First-principles data

Crystal	Space group	System	Theory	Remark	Result	expt.
wurtzite InN	P63mc	(10-10) surface, 9.2 Å film	HSEsol	-	calculated band gap Eg 0.97 eV	bulk InN (P63mc): band gap = 0.72 eV
SiS2	-	substitutional Ga impurity at the Si site (GaSi) in a sheet, 1 out of 8	PBE	-	net spin magnetisation per cell 1 Bohr magnetons; highest spin moment of any atom 0.127 Bohr magnetons	-
In2NSb (11-20) surface	No. 160	7.8 Å thick layer	PBEsol	-	mean NN distance 2.306 Å; vertical distance between the film's topmost and bottommost nuclei 7.500 Å; minimum nearest-neighbour distance 2.097 Å	-
BaCaPb2Ti4O12	No. 38	-	PBE+U	doubtful	me* 1.08 mₑ	-
PtPdSi2	Pmn21	(100) surface, 8.8 Å film	PBEsol	-	electronic density of states near the Fermi level (within about 0.2 eV) 0.378 states/eV per atom	-
ZrTi3Si3Ge	No. 6	substitutional Sb impurity at the Si site (SbSi) (site 2 of 3), (001) biaxial strain ε∥ = +2.4% (ordered-cell indexing), 8.33% Sb	PBEsol	-	electronic density of states near the Fermi level (within about 0.4 eV) 0.486 states/eV per atom	-
Pt2NiPdSi4	No. 6	-	PBEsol	-	mean Ni–neighbor distance (10 nearest neighbors) 2.568 Å; mean Pd–neighbor distance (10 nearest neighbors) 2.641 Å	-
Hf3Ge3N8	Imm2	-	r²SCAN	-	lattice parameter a 5.953 Å; unit-cell parameter b 6.238 Å; cell parameter along the c axis 9.033 Å	-